[DFT (LDA)] CrCo4Ga3 [P4/mmm], at 4 GPa: electronic DOS in a window of about ±0.2 eV centered on the Fermi energy = 0.735 states/eV per atom, near-E_F spin polarization = 54.44 %, maximum atom-resolved spin moment = 1.372 Bohr magnetons, MAE per atom (> 0 for easy axis) = 0.034 meV atom⁻¹, volumetric magnetocrystalline anisotropy K_mc (positive for easy axis, negative for easy plane) = 0.508 MJ/m³, M_orb for the most magnetic atomic species = 0.006 Bohr magnetons
[vdW-DF2] ordered Ti₀.₅Hf₂.₅Ta₂ [#123] (remark: doubtful: it includes the strain energy of another functional's geometry): ΔE_f = 0.2 eV/atom
[WC+SOC] HfC₁₂ [#225], fixed HfB₁₂ cell: electronic DOS in a window of about ±0.4 eV centered on the Fermi energy = 0.453 states/eV per atom
[HSE06+D3] ordered W₀.₅Mo₀.₅S₀.₅Te₁.₂₅Se₀.₂₅ [#8], (001) in-plane biaxial strain of +3%: computed minimum direct energy gap = 1.353 eV, strain energy = 23.20 meV atom⁻¹, average in-plane stress (σ_xx + σ_yy)/2 (tensile > 0) = 5.247 GPa
[DFT-r2SCAN] OsRu₃Te₄Se₄ [#12], uniaxially strained by +1.5% along [100], zero transverse strain: average nearest-neighbor distance ⟨d_NN⟩ = 2.548 Å, shortest Os–neighbor distance in the first coordination shell = 2.508 Å, d_max from Os to its first coordination shell = 2.619 Å
[DFT-PBEsol] AlSb [Cmcm]: electronic DOS in a window of about ±0.2 eV centered on the Fermi energy = 0.342 states/eV per atom, ⟨v_F⟩ = 8.598 10⁵ m/s, G_Hill = 30.09 GPa, VRH-averaged elastic modulus E = 76.83 GPa, total-energy difference E − E_Pa3̄ = 33.35 meV atom⁻¹, VRH Poisson's ratio = 0.277 [measured: AlSb (F-43m): shear modulus 31.9 GPa, Young's modulus 83 GPa (polycrystal, 298 K), Poisson's ratio 0.268 (isotropic average of measured elastic constants)]
[HSE06@PBE] NaLiSn4Cl10 [I422]: computed band gap = 3.6 eV
[TASK] Mg₂PbSnSe₂Te₂ [#156], (0001) in-plane biaxial strain of -1%: m_e* = 0.48 m_0